First-principles data

1. PS$_{3}$Sc$_{8}$Te$_{4}$ [R$\bar{3}$m, no. 166]: r²SCAN resistivity–mean free path product along the worst axis 77.2 ×10⁻¹⁶ Ω m²
2. PtAgAu2Sn6 [P21/c]: r²SCAN nearest-neighbour bond length d(Pt–Sn) 2.68 Å, nearest-neighbour bond length d(Au–Sn) 2.73 Å, nearest-neighbour bond length d(Ag–Sn) 2.82 Å
3. S$_{3}$TaTi [P2$_{1}$/m, no. 11]: r²SCAN C11 126 GPa, C12 45.6 GPa, C13 68.5 GPa, C22 177 GPa, C23 57.9 GPa, C33 181 GPa
4. TiTaMoRu [F-43m]: r²SCAN reflectivity (450 nm) 56 %, reflectivity (550 nm) 59 %, reflectivity (633 nm) 62 %, reflectivity (650 nm) 60 %
5. CdCl$_{4}$Li$_{2}$ [Imma, no. 74]: r²SCAN electric field gradient V$_{zz}$ at Cd -4.06 ×10²¹ V/m², cadmium electric field gradient (EFG) asymmetry parameter 0.12
6. Mg4AuGa [P4/mmm]: r²SCAN plasma frequency 5.83 eV, square root of the mean-square Fermi velocity 7.84 ×10⁵ m/s, ρ·λ 12.2 ×10⁻¹⁶ Ω m², ω$_{p}$,min 5.22 eV, highest plasma frequency ω$_{p}$ in any direction 6.12 eV, best-axis ρλ 11.2 ×10⁻¹⁶ Ω m²
7. Bi$_{4}$SbY$_{5}$ [Immm, no. 71]: HSE calculated E$_{g}$ 0.00 eV
8. Al$_{6}$Dy$_{2}$PtSi$_{4}$ [R$\bar{3}$m, no. 166]: r²SCAN reflectance trough wavelength 460 nm, reflectance at the local minimum of the reflection spectrum 44 %
9. SrAgMnTe3 [P21/m]: r²SCAN+rVV10 number of 4d electrons per silver atom in filled states 9.9, centroid of the occupied Ag 4d PDOS (E$_{F}$ = 0) -4.53 eV, number of 3d electrons per manganese atom in filled states 5.4, centroid of the occupied Mn 3d PDOS (E$_{F}$ = 0) -3.48 eV, number of 5s electrons per tellurium atom in filled states 1.9, centroid of the occupied Te 5s PDOS (E$_{F}$ = 0) -11.09 eV
10. Ag$_{4}$Ba$_{3}$Ca [P4/mmm, no. 123]: r²SCAN resistivity–mean free path product along the worst axis 17.7 ×10⁻¹⁶ Ω m²
11. Al$_{3}$C$_{3}$Hf$_{4}$Nb$_{2}$ [C2/c, no. 15]: r²SCAN density of states at the Fermi energy including spin-orbit interaction 0.32 per eV per atom, cohesive energy with SOC 6.60 eV per atom
12. K$_{2}$SSe$_{2}$ [Cmc2$_{1}$, no. 36]: r²SCAN+rVV10 nearest-neighbour bond length d(Se–S) 2.25 Å, nearest-neighbour bond length d(K–S) 3.14 Å
13. CSbTiZr [P$\bar{3}$m1, no. 164]: r²SCAN resistivity–mean free path product along the worst axis 19.6 ×10⁻¹⁶ Ω m²
14. CdO$_{6}$RhSr$_{2}$ [P2$_{1}$/c, no. 14]: r²SCAN nearest-neighbour bond length d(Rh–O) 1.93 Å, nearest-neighbour bond length d(Cd–O) 2.23 Å, nearest-neighbour bond length d(Sr–O) 2.49 Å
15. C$_{6}$H$_{8}$Li$_{2}$O$_{4}$ [P$\bar{1}$, no. 2]: r²SCAN+rVV10 K/μ 1.78, compressional wave velocity 4.35 km/s, transverse speed of sound 2.47 km/s, average sound speed v$_{avg}$ 2.74 km/s, θ$_{Debye}$ 397 K, minimum lattice thermal conductivity κ$_{min}$ 1.2 W/mK
16. S$_{3}$Sc$_{4}$Se [P6$_{3}$/mmc, no. 194]: r²SCAN average atomic basin volume of scandium from Bader analysis 10.9 Å^3, average atomic basin volume of selenium from Bader analysis 28.5 Å^3, average atomic basin volume of sulfur from Bader analysis 24.8 Å^3
17. AgLaPdZn [R3m, no. 160]: r²SCAN Im ε$_{inter}$ at ħω = 0.5 eV 57, Im ε$_{inter}$ at ħω = 0.75 eV 40, Im ε$_{inter}$ at ħω = 1 eV 35, Im ε$_{inter}$ at ħω = 1.25 eV 22, Im ε$_{inter}$ at ħω = 1.5 eV 16, Im ε$_{inter}$ at ħω = 2 eV 10
18. Ba$_{3}$S$_{6}$Zr$_{2}$ [R$\bar{3}$c, no. 167]: r²SCAN+rVV10 formation energy -2.23 eV per atom
19. Li3TiF8 [Cmcm]: r²SCAN average atomic basin volume of lithium from Bader analysis 3.1 Å^3, average atomic basin volume of titanium from Bader analysis 6.4 Å^3, average atomic basin volume of fluorine from Bader analysis 14.8 Å^3
20. Ruddlesden–Popper O$_{7}$Sr$_{3}$Ti$_{2}$ [I4/mmm, no. 139]: HSE calculated E$_{g}$ 3.44 eV; vs lab value: band gap = 3.44 eV (powder, 295 K, diffuse reflectance)
21. Ni5Ir [Amm2]: r²SCAN C44 103 GPa, C55 66.5 GPa, C66 63.9 GPa
22. C15 GdPt$_{2}$: r²SCAN D(E$_{F}$) 0.48 per eV per atom
23. Cu$_{2}$HgI$_{4}$ [P$\bar{4}$2m, no. 111]: r²SCAN+rVV10 calculated minimum direct band gap with spin-orbit coupling 0.52 eV; vs lab value: Cu2HgI4 (I-42m): band gap = 1.96 eV (film, optical measurement)
24. Pd$_{6}$PtZn [P4/mmm, no. 123]: r²SCAN D(E$_{F}$) 1.32 per eV per atom